Compound	Space group	Method	Result	experiment
V2WGe6	C222	r²SCAN	electric field gradient V_zz at V 0.95 ×10²¹ V/m²; η of the EFG at V 0.43; unsigned quadrupole coupling constant (QCC) of V 1.19 MHz; highest nuclear quadrupole resonance frequency of vanadium 0.250 MHz; electric field gradient V_zz at W 3.22 ×10²¹ V/m²; η of the EFG at W 0.42	-
Sr₄CaFe₅O₁₅	P4/m	r2SCAN+U	mean Bader effective charge Q_B of Sr 1.63 e; mean Bader effective charge Q_B of Ca 1.65 e; mean Bader effective charge Q_B of Fe 1.97 e; mean Bader effective charge Q_B of O -1.20 e	-
Pa₃Sb₄	I4̄3d	r2SCAN+rVV10	mean atomic volume 27 Å³ per atom	-
CsSn₂Br₅	I4/mcm	r2SCAN+rVV10	average QTAIM atomic volume of Cs 36.3 Å3; average QTAIM atomic volume of Sn 23.9 Å3; average QTAIM atomic volume of Br 37.2 Å3	-
Hf₂ZrFe₉	R3̄m	r²SCAN	mean Bader effective charge Q_B of Hf 1.36 e; mean Bader effective charge Q_B of Zr 1.59 e; mean Bader effective charge Q_B of Fe -0.48 e	-
RaGaSiH	P3m1	r²SCAN	electron band mass 0.33 m₀	-
Cs₃Mn₂O₄	P2₁/c	r2SCAN+U	mean atomic volume 22 Å³ per atom	volume = 21.61 Å³/atom (298 K, diffraction)
C₁₀H₁₆BrN₃	Cc	r2SCAN+rVV10	ratio of bulk to shear moduli (K/G) 3.19; longitudinal speed of sound 3.30 km s⁻¹; sound velocity v_T (shear mode) 1.55 km s⁻¹; Debye sound velocity v_D 1.75 km s⁻¹; Debye temperature (Θ_D) 244 K; minimum lattice thermal conductivity κ_min 0.79 W/(m·K)	-
Zn(BF₄)₂ (zinc tetrafluoroborate)	C2/m	r2SCAN+rVV10	nearest-neighbour bond length d(B–F) 1.34 Å; nearest-neighbour bond length d(Zn–F) 2.01 Å	-
gamma-Hf(H₂PO₄)(PO₄)·2H₂O	-	r2SCAN+rVV10	bulk modulus 24.5 GPa	-
FrRbHgF₄	I4mm	r²SCAN	m_h (∥ ab) 0.89 m₀	-
Li₃InBr₆	C2/c	r2SCAN+rVV10	electron band mass 0.90 m₀	-
CsLiPaCl6	P-31c	r2SCAN+rVV10	saturation magnetization 0.038 T	-
Mg₂VWO₆	P1	r2SCAN+U	shear modulus 96.2 GPa; Young's modulus of elasticity 247 GPa; Poisson ratio (ν) 0.28; D_calc 5.99 g/cc; bulk modulus 189 GPa; elastic anisotropy (universal index) 0.07	-
RbNaNbCl₆	P3̄1c	r2SCAN+rVV10	unsigned quadrupole coupling constant (QCC) of Na 0.716 MHz; highest nuclear quadrupole resonance frequency of sodium 0.362 MHz; electric field gradient V_zz at Nb 14.2 ×10²¹ V/m²; η of the EFG at Nb 0.03; unsigned quadrupole coupling constant (QCC) of Nb 110 MHz; highest nuclear quadrupole resonance frequency of niobium 18.3 MHz	-
KNpO₂(NO₃)₃	C2/c	r2SCAN+U	nearest-neighbour bond length d(N–O) 1.21 Å; nearest-neighbour bond length d(Np–O) 1.74 Å; nearest-neighbour bond length d(K–O) 2.83 Å	-